- VNiAs (Pnma, no. 62), +3% uniaxial strain along [100]: r2SCAN unit-cell edge length a 6.346 Å, b 3.469 Å, unit-cell parameter c 7.087 Å, crystal density 7.857 g/cm3, mean nearest-neighbour (NN) spacing 2.363 Å, shortest As nearest-neighbour distance 2.277 Å
- Pr₂Ti₂O₅S₂ (I4/mmm, no. 139): PBEsol unit-cell edge length a 3.817 Å, unit-cell parameter c 22.89 Å, crystal density 5.194 g/cm3, mean nearest-neighbour (NN) spacing 2.168 Å
- V₃WCN₂ (Imm2, no. 44), -2.4% biaxial strain in the (010) plane: r2SCAN unit-cell edge length a 4.003 Å, b 4.181 Å, unit-cell parameter c 8.012 Å, crystal density 9.330 g/cm3, mean nearest-neighbour (NN) spacing 1.986 Å, shortest N nearest-neighbour distance 1.969 Å
- Ag₂InBi₃ (Amm2, no. 38), +1% biaxial strain in the (001) plane: r2SCAN unit-cell edge length a 3.481 Å, b 5.146 Å, unit-cell parameter c 17.97 Å, crystal density 9.880 g/cm3, mean nearest-neighbour (NN) spacing 2.997 Å, shortest Bi nearest-neighbour distance 3.026 Å
- CuAu-ordered CuInS₂ (P4̄m2, no. 115), +0.5% uniaxial strain along [110]: HSE06 unit-cell edge length a 3.949 Å, unit-cell parameter c 5.504 Å, crystal density 4.692 g/cm3, mean nearest-neighbour (NN) spacing 2.374 Å, shortest S nearest-neighbour distance 2.340 Å, longest S bond length in the first coordination shell 2.477 Å [measured: unstrained CuInS2 (chalcopyrite, I-42d): density 4.75 g/cm³; unstrained CuInS2 (P-4m2): a = 3.932, c = 5.498 Å (single crystal, single-crystal X-ray diffraction)]
- MnP-type PdSi, at 3 GPa: r2SCAN unit-cell edge length a 5.544 Å, b 3.438 Å, unit-cell parameter c 6.102 Å, crystal density 7.682 g/cm3, mean nearest-neighbour (NN) spacing 2.429 Å, minimum nearest-neighbour distance for Pd 2.429 Å [measured: PdSi (Pnma): a = 5.65, b = 3.4, c = 6.15 Å (powder, X-ray diffraction, on the paper's own axes); PdSi (Pnma) at ambient pressure: density 7.69 g/cm³]
- VPtSe₃Te (Pm, no. 6): r²SCAN+D3(BJ) unit-cell edge length a 5.994 Å, b 3.679 Å, unit-cell parameter c 6.048 Å, crystal density 7.610 g/cm3, mean nearest-neighbour (NN) spacing 2.483 Å, β angle of the conventional unit cell 92.47 °
- RbAlP (C2/m, no. 12), +1.6% uniaxial strain along [010]: HSE06 unit-cell edge length a 10.67 Å, b 4.019 Å, unit-cell parameter c 8.449 Å, crystal density 3.027 g/cm3, mean nearest-neighbour (NN) spacing 2.702 Å, shortest Rb nearest-neighbour distance 3.194 Å
- Ag2CdSnTe4 (I-42m), -1% uniaxial strain along [001]: r2SCAN unit-cell edge length a 6.480 Å, unit-cell parameter c 12.90 Å, crystal density 5.868 g/cm3, mean nearest-neighbour (NN) spacing 2.788 Å, shortest Ag nearest-neighbour distance 2.773 Å, longest Ag bond length in the first coordination shell 2.773 Å
- Nb₂CoCu (I4/mmm, no. 139), -1.5% uniaxial strain along [110]: r2SCAN unit-cell edge length a 3.794 Å, unit-cell parameter c 15.90 Å, crystal density 8.947 g/cm3, mean nearest-neighbour (NN) spacing 2.561 Å, shortest Nb nearest-neighbour distance 2.497 Å, longest Nb bond length in the first coordination shell 3.022 Å
- KSeO₄ (P1̄, no. 2), +2.25% uniaxial strain along [100]: HSE06 unit-cell edge length a 5.520 Å, b 6.220 Å, unit-cell parameter c 6.907 Å, crystal density 2.742 g/cm3, mean nearest-neighbour (NN) spacing 1.769 Å, shortest O nearest-neighbour distance 1.448 Å
- NiAs-type TiTe, at 3 GPa: r2SCAN unit-cell edge length a 3.651 Å, unit-cell parameter c 7.158 Å, crystal density 7.051 g/cm3, mean nearest-neighbour (NN) spacing 2.765 Å, shortest Ti nearest-neighbour distance 2.765 Å, longest Ti bond length in the first coordination shell 2.765 Å [measured: TiTe (hexagonal, P63/mmc) at ambient pressure: a = 3.842, c = 6.403 Å]